DFT results

- tetragonal Mg2O3Zn (space group I4/mmm), shear strain of +4.5% between the [001] and [110] directions: PBEsol static dielectric constant κ 13.8
- tetragonal Al4CuPd (space group P4/mmm): SCAN (remark: doubtful: it includes the strain energy of another functional's geometry) E_form -0.36 eV atom⁻¹
- trigonal Al2C4Mo3Ti3 (space group P-3m1), at 4 GPa: r2SCAN V/N 12.3 A^3/atom
- CdGeI6, nanosheet: r2SCAN IP 6.45 eV
- hexagonal NiSi (space group P63/mmc): PBEsol compression modulus 181 GPa; vs experimental value: NiSi (Pnma): bulk modulus = 165 GPa (powder, 300 K, synchrotron X-ray diffraction in a diamond anvil cell)
- rhombohedral GeSi3 (space group R3m), (0001) plane strained biaxially by -1.2%: PBEsol (remark: without LO-TO splitting) highest-frequency Γ mode without LO–TO splitting 503 cm-1; vs experimental value: Si0.75Ge0.25 (diamond-type random alloy, Fd-3m): highest zone-centre phonon = 502 cm⁻¹ (film, 300 K, Raman scattering)
- orthorhombic Fe2MnNi7Pt2 (space group Pmm2): r2SCAN (remark: doubtful: it includes the strain energy of another functional's geometry) E_form -0.23 eV atom⁻¹
- rhombohedral N4Nb3V (space group R-3m): PBE density of states N(E) averaged over approximately E_F ± 0.2 eV 0.622 states/eV per atom
- monoclinic Cd3SSe2 (space group Cm), under uniaxial strain of -1% in the [001] direction: PBEsol orientationally averaged effective hole mass (harmonic average) 0.235 m_e, strain energy per atom 0.568 meV/atom, σ (uniaxial, tension positive) -0.587 GPa
- trigonal In2N3Y (space group P-3m1): HSE06 calculated minimum direct band gap 1.747 eV
- rhombohedral HfLa4O14Ti3 (space group R-3m), (0001) plane strained biaxially by -2.4%: PET-MAD-S 1.6+D3(BJ) (machine-learned potential) strain energy per atom 16.30 meV/atom, average of the two in-plane principal stresses (tension taken as positive) -8.716 GPa
- cubic Ru2TaTi (space group Fm-3m): PBE ⟨v_F⟩ 3.353 10⁵ m/s, arithmetic mean of the Voigt and Reuss shear moduli 73.89 GPa, Young's modulus E in the Hill approximation 200.6 GPa, C11 311.1 GPa, C12 196.4 GPa, C44 87.51 GPa
- monoclinic Na2O2Pb (space group C2/c): PBE calculated density 4.643 g/cm^3, average nearest-neighbor distance 2.224 Å, length of lattice vector a 7.603 Å, lattice constant b 10.59 Å, lattice parameter c 6.161 Å, interaxial angle β in the conventional cell 124.7 °
- orthorhombic CCu3Se (space group Amm2), under uniaxial strain of +0.8% in the [010] direction: PBE density of states N(E) averaged over approximately E_F ± 0.2 eV 0.496 states/eV per atom, strain energy per atom 0.176 meV/atom, σ (uniaxial, tension positive) 0.371 GPa
- rhombohedral B2NP (space group R3m), (0001) plane strained biaxially by +3%: PBE V/N 9.3 A^3/atom
- Er2V3Cu9P7 (space group Pm): PBE V/N 13.7 A^3/atom
- GeIn2Te4, nanosheet, in the GeBi2Te4 lattice: PBE (remark: doubtful) density of states N(E) averaged over approximately E_F ± 0.2 eV 0.184 states/eV per atom
- trigonal Hf3Se8Ta2Te2 (space group P3m1): r2SCAN+D3(BJ) V/N 24.8 A^3/atom
- cubic AsK3 (space group Fm-3m): WC calculated band gap 0.67 eV
- orthorhombic GaMg14Mo (space group Amm2): PBE+D3(BJ)-ATM density of states N(E) averaged over approximately E_F ± 0.4 eV 0.560 states/eV per atom
- rock salt LaN, (001) plane strained biaxially by +3%: r2SCAN (remark: doubtful: so small a gap may close between the k-points) calculated band gap 0.02 eV
- BAlAsSb (space group Pmm2), on the lattice of BAlPSb: PBE average nearest-neighbor distance 2.228 Å, ⟨d_NN⟩ (As site, 2-fold coordination) 2.112 Å
- Ca3Ag3P2As (space group P-6), -2% uniaxial strain along [1-100]: PBEsol V/N 19.4 A^3/atom
- cubic Pb3Sr (space group Pm-3m), (111) plane strained biaxially by +1%: PBEsol V/N 30.5 A^3/atom; vs experimental value: unstrained Pb3Sr (P4/mmm): volume = 30.84 Å³/atom (diffraction)
- TeZn, (001) plane strained biaxially by +1.6%: PBEsol calculated minimum direct band gap 1.086 eV; vs experimental value: unstrained TeZn (F-43m): band gap = 2.26 eV (298 K)
- monoclinic AgTa3W4 (space group Pm), at 10 GPa: LDA calculated band gap 0.00 eV
- monoclinic AlGa3N4 (space group Cm), (001) plane strained biaxially by -1%: HSE06@PBE calculated minimum direct band gap 3.564 eV; vs experimental value: AlGa3N4 (alloy, P63mc): band gap = 3.95 eV (film, 106 nm, 300 K, spectroscopic ellipsometry)
- tetragonal MnO2 (space group P42nm), (001) plane strained biaxially by -2%: SevenNet-l3i5 (machine-learned potential) V/N 9.5 A^3/atom; vs experimental value: unstrained MnO2 (P42/mnm): volume = 9.21 Å³/atom (diffraction)
- Ge-IV: PET-OMat-S (machine-learned potential) compression modulus 54 GPa; vs experimental value: Ge (Fd-3m): bulk modulus = 77.8 GPa (single crystal, 298 K, from single-crystal stiffnesses)
- InGaTe3 (space group R32): PBEsol calculated density 6.367 g/cm^3, average nearest-neighbor distance 2.831 Å, length of lattice vector a 7.253 Å, lattice parameter c 19.49 Å, ⟨d_NN⟩ (Te site, 4-fold coordination) 2.899 Å
- rhombohedral Si7Sn (space group R3m), (0001) plane strained biaxially by -1%: LAK calculated minimum direct band gap 0.969 eV
- cubic Mn3Ga (space group Fm-3m), no spin: LDA+SOC calculated band gap 0.00 eV; vs experimental value: Mn3Ga (tetragonal DO22, I4/mmm): band gap = 0 eV (a metal, no gap)